compound, symmetry, case, experiment, functional, remark, highest optical phonon frequency at Γ [cm-1]
LaIrP, "I41md, No. 109", -, -, PET-OMAD-S (machine-learned potential), without LO-TO splitting, 337
wurtzite InN, P63mc, -, "InN (F-43m): highest zone-centre phonon 457 cm⁻¹ (film, Raman scattering)", LDA, without LO-TO splitting, 571
N-phase NaNbO3, -, -, -, PBEsol, without LO-TO splitting, 904
Ti2AlN3, "P63mc, No. 186", -, -, PBE, without LO-TO splitting, 693
w-BN, P63mc, +0.5% biaxial strain in the (10-10) plane, "unstrained BN (hexagonal, AA' stacking, P63/mmc): highest zone-centre phonon 1367 cm⁻¹ (infrared spectroscopy)", PBEsol, without LO-TO splitting, 1110
diamond-cubic Ge, Fd-3m, -, "highest zone-centre phonon 300.7 cm⁻¹ (diamond, single crystal, 298 K, Raman scattering)", r2SCAN+rVV10, without LO-TO splitting, 300
wurtzite SiGe, P63mc, -3.6% uniaxial strain along [0001], "Si0.5Ge0.5 (diamond-type random alloy, Fd-3m): highest zone-centre phonon 490 cm⁻¹ (film, 300 K, Raman scattering)", PBE, doubtful; without LO-TO splitting, 403
ordered Ge0.125Si0.875, "Cmm2, No. 35", -, -, Tersoff (force field), without LO-TO splitting, 568
AgAu2Sn, "F-43m, No. 216", -, -, PET-OMAD-S (machine-learned potential), without LO-TO splitting, 121
BaSrOSe, "P4/mmm, No. 123", -, -, PBE, without LO-TO splitting, 189
GaAl2Sb2As, P3m1, -, -, PBE, without LO-TO splitting, 338
LaAl2Zn2, "P-3m1, No. 164", -, -, SevenNet-l3i5 (machine-learned potential), without LO-TO splitting, 253
AlBAs2, "R3m, No. 160", on the lattice of GaBAs2, -, r2SCAN, without LO-TO splitting, 648
VTiCN, "P4/mmm, No. 123", -, -, SevenNet-0 (machine-learned potential), without LO-TO splitting, 539
ordered Ge0.25Si0.75, "P3m1, No. 156", -, "Ge0.25Si0.75 (diamond-type random alloy, Fd-3m): highest zone-centre phonon 502 cm⁻¹ (film, 300 K, Raman scattering)", LDA, without LO-TO splitting, 494
WC-type MoC, -, -, -, PBE, without LO-TO splitting, 588